Computed values

According to r²SCAN, TlAu3Ga2O6 in P6_3/mcm has a volume per atom of 13.3 Å^3/atom. At the HSE level, Ag2BeGeTe4 in I-42m shows a volume per atom of 28.8 Å^3/atom. According to rev-vdW-DF2, BaCa2Bi3 in Cmmm has a volume per atom of 48.5 Å^3/atom. According to r²SCAN, Mg10Ti4TaCO9N5 in P3m1 has a volume per atom of 9.5 Å^3/atom. According to r²SCAN, Co4Pt5 in I4/mmm has a volume per atom of 13.6 Å^3/atom. At the GGA-PBEsol level, Hf2TiPt2AuZn3 in Cmcm shows a volume per atom of 16.5 Å^3/atom. At the r2SCAN+U level, ordered spinel Li2NiGe3O8 shows a volume per atom of 9.8 Å^3/atom. In experiments on it, the volume is 9.78 Å³/atom (diffraction). According to GGA-PBEsol, Li5MgHf18N24 in P-3m1 has a volume per atom of 10.9 Å^3/atom. At the r²SCAN level, ZnZrTa2O8 in P-1 shows a volume per atom of 10.6 Å^3/atom. At the r²SCAN level, KNbO2 in P6_3/mmc shows a volume per atom of 12.6 Å^3/atom. At the rev-vdW-DF2 level, Bi2AsTe2SI3 in P3m1 shows a volume per atom of 34.2 Å^3/atom. According to HSE, LiSr3Y3Sn5O18 in P21/m has a volume per atom of 12.5 Å^3/atom.